KGeP (P63mc) by PET-MAD-S 1.6 (machine-learned potential) (remark: without LO-TO splitting) => highest-frequency Γ mode without LO–TO splitting 346 cm-1
rhombohedral Ba₂Rh₂Zn (R-3m) by r2SCAN meta-GGA => D(E) averaged from about 0.2 eV below to about 0.2 eV above E_F 0.679 states/eV per atom
triclinic C₄H₆N₄O₃S₂ (P-1) by r2SCAN+D4 (remark: doubtful) => harmonic mean of the directional hole effective masses 6.125 mₑ
tetragonal Al₂IrMn₂PtRh₂ (I-4) by r2SCAN+rVV10 => E_f -0.9 eV atom⁻¹
monoclinic P₄Sr₃Zn₂ (C2/m) by r2SCAN meta-GGA => calculated energy band gap 0.0 eV
tetragonal EuGe₃Ni (I4mm) by DFT (PBEsol) => total magnetic moment per atom 1.3 μ_B/atom [experimental value: saturation moment per atom 1.4 μB (BaNiSn3-type tetragonal, single crystal, in a saturating field, 1.8 K, single-crystal magnetisation)]
monoclinic GaNaSb (C2/m) by PET-OMat-S (machine-learned potential) => cell volume per atom 29 Å^3/atom
orthorhombic GaLiSe₂ (Ibam) by mTASK => harmonic mean of the directional hole effective masses 0.596 mₑ
NaP3O8 (C2/m), -1% uniaxial strain along [001] by HSE06 hybrid DFT => calculated smallest valence-to-conduction band gap at the same k-point 6.962 eV
rhombohedral CGaTa₂ (R-3m) by DFT (PBEsol) => cell volume per atom 14 Å^3/atom
cubic CoGeIrMo (F-43m) by rSCAN => E_f 0.0 eV atom⁻¹
rhombohedral Zn₇Zr₆ (R-3m) by DFT (PBEsol) => E_f -0.3 eV atom⁻¹
rhombohedral C₄Cl₃CoO₄Si (R3), uniaxial strain ∥ [11-20]: -0.75% by HSE06+D3 => calculated energy band gap 5.4 eV
cubic CrS₂ (Fd-3m) by r2SCAN meta-GGA => total magnetic moment per atom 0.7 μ_B/atom
tetragonal CaO₆SrZr₂ (P4/mmm) by DD-PBE0 => calculated energy band gap 5.3 eV
rhombohedral Ac₂H₄S (R-3m) by TM => cell volume per atom 16 Å^3/atom